WC gives tetragonal FeCoIn [I4mm, no. 107] a heat of formation of 0.1 eV/atom.
PET-MAD-S 1.6 (machine-learned potential) gives AuCu5 [P-62m] a c44 of 39.04 GPa, a Poisson's ratio (Voigt–Reuss–Hill average) of 0.356, a vL (polycrystal) of 4.160 km/s, a polycrystalline transverse sound velocity of 1.966 km/s and a Debye temperature from elastic constants of 283.1 K.
EAM (force field) gives orthorhombic Pd4Ag5 [Immm, no. 71] a volume of 16 Å^3/atom.
DFT (PBEsol) gives full-Heusler MnCo2Ge an electronic density of states near the Fermi level (within about 0.2 eV) of 0.319 states/eV per atom, a Fermi-surface average of vF of 5.027 10⁵ m/s, a spin polarization near the Fermi level of 97.48 % and a largest local magnetic moment (spin contribution) of 2.984 μB. Experiment gives it an ordered moment of 3.25 μB (for Mn, XMCD).
HSE06 hybrid DFT gives orthorhombic La6GaPb2 [Amm2, no. 38] a volume of 33 Å^3/atom.
DFT (PBEsol) gives tetragonal RuRh2In3 [I4/mmm, no. 139] (+1.5% (001) biaxial strain) an electronic density of states near the Fermi level (within about 0.4 eV) of 0.357 states/eV per atom, a strain energy of 5.375 meV atom⁻¹ and an average in-plane normal stress (+ tensile, − compressive) of 3.679 GPa.
rVV10+SOC gives orthorhombic U4B3C5 [Pmm2, no. 25] an electronic density of states near the Fermi level (within about 0.4 eV) of 1.326 states/eV per atom.
PET-MAD-S 1.6 (machine-learned potential) gives orthorhombic BaGaCuS3 [Cmcm, no. 63] a Hill shear modulus of 27.97 GPa, a VRH Young's modulus of 72.88 GPa, a Poisson's ratio (Voigt–Reuss–Hill average) of 0.303, a vL (polycrystal) of 4.476 km/s, a polycrystalline transverse sound velocity of 2.379 km/s and a Debye temperature from elastic constants of 289.0 K.
AM05 predicts that Sc5RuPd4 [P4/mmm] has a volume of 17 Å^3/atom.
EAM (force field) predicts that Zr4Ag3Au5 [I4mm] (remark: doubtful: it relaxed to a cell whose proportions differ from the given one's by over 8%; without LO-TO splitting) has a top zone-centre optical mode of 181 cm⁻¹.
HSE06 hybrid DFT predicts that tetragonal Be2SSe [I-42d, no. 122] has a computed energy gap of 3.7 eV.
HISS+SOC predicts that Cd3PbS2Te2 [R3m] has a computed energy gap of 1.0 eV.
DFT (PBEsol) predicts that a two-dimensional structure of CdPb5O6 (remark: doubtful) has an electron affinity of 2.2 eV.
DFT-LDA predicts that orthorhombic ScHf2As [Cmcm, no. 63] (remark: doubtful: it includes the strain energy of another functional's geometry) has a heat of formation of -0.7 eV/atom.
HSE06+D3 gives orthorhombic CO2 (carbon dioxide) [Pbcn, no. 60] (at p = 0.5 GPa) a maximum first-shell bond length around oxygen of 1.162 Å and a ΔV/V of -6.031 %.
r2SCAN meta-GGA predicts that orthorhombic KLa2MnO5 [Immm, no. 71] (↑↑ spin arrangement) has an electronic density of states near the Fermi level (within about 0.4 eV) of 0.179 states/eV per atom, a spin polarization near the Fermi level of 100 % and a largest local magnetic moment (spin contribution) of 3.368 μB.
DFT (PBEsol) predicts that MnFeSn [Pnma] has a heat of formation of 0.1 eV/atom.
LAK gives monoclinic LuScTa2O8 [P2, no. 3] (+1.5% (100) biaxial strain) (remark: doubtful) a me* of 1.85 mₑ.
DFT-LDA gives hexagonal Xe (xenon) [P6_3/mmc, no. 194] (at p = 3 GPa) a me* of 0.28 mₑ.
SevenNet-0 (machine-learned potential) predicts that tetragonal TiLiAu [I4mm, no. 107] (remark: not the ground state) has a lowest optical-branch frequency at the BZ center (negative for an imaginary mode) of 153.1 cm⁻¹.
r2SCAN+rVV10 gives orthorhombic SrMn3O4 [Cmmm, no. 65] a magnetic moment per atom of 1.4 μB per atom.
DFT (PBEsol) predicts that monoclinic TaVCo2 [P2_1/m, no. 11] (at p = 4 GPa) has a volume of 13 Å^3/atom.
rVV10 predicts that MnNb2Se6 [C2/m] (remark: not the ground state) has a volume of 23 Å^3/atom.
HSE06 hybrid DFT predicts that cubic Pb2YSbO6 [Fm-3m, no. 225] (in the Ba2YSbO6 lattice) has a nearest-neighbor distance averaged over all atoms of 2.207 Å and an average of the 12 shortest interatomic distances from the Pb site of 2.977 Å.
r2SCAN meta-GGA predicts that rhombohedral CuInSn6 [R-3, no. 148] (-3.6% [1-100] uniaxial strain, lateral dimensions fixed) (remark: doubtful) has a strain energy of 8.242 meV atom⁻¹.
DFT-LDA predicts that trigonal Rb2CuCrCl6 [P-3m1, no. 164] (UUD spin structure) has a largest local magnetic moment (spin contribution) of 2.535 μB and an energy relative to the ferromagnetically initialized state of -2.762 meV per Cr atom.
DFT (PBEsol) predicts that tetragonal ScHf4Fe5 [P4/mmm, no. 123] has a computed energy gap of 0.0 eV.
HISS gives VNiAs [Pnma] an electronic density of states near the Fermi level (within about 0.4 eV) of 0.280 states/eV per atom.
PET-MAD-S 1.6+D3(BJ) (machine-learned potential) predicts that monoclinic C5H5I3GaN [P2_1/c, no. 14] has a lowest optical-branch frequency at the BZ center (negative for an imaginary mode) of 13.46 cm⁻¹.
SevenNet-0 (machine-learned potential) predicts that tetragonal La2NP [P4/nmm, no. 129] has a c11 of -74.71 GPa, a c12 of 261.7 GPa, a c13 of 49.96 GPa, a c33 of 137.0 GPa and a c44 of 1.70 GPa.
r2SCAN meta-GGA gives hexagonal CaCN2 (calcium carbodiimide) [P6_3/mmc, no. 194] a volume of 15 Å^3/atom. In the lab, CaCN2 (R-3m) shows a volume of 14.54 Å³/atom (diffraction).
DFT (PBEsol) predicts that AgCl [R3m] has a mh* (harmonic average over directions) of 0.758 mₑ, a Hill shear modulus of 2.25 GPa, a VRH Young's modulus of 6.61 GPa, a c11 of 44.19 GPa and a c12 of 39.47 GPa. Experiment gives AgCl (Fm-3m) a Young's modulus of 19.99 GPa (single crystal). Experiment gives AgCl (face centered cubic, Fm-3m) a shear modulus of 7.099 GPa.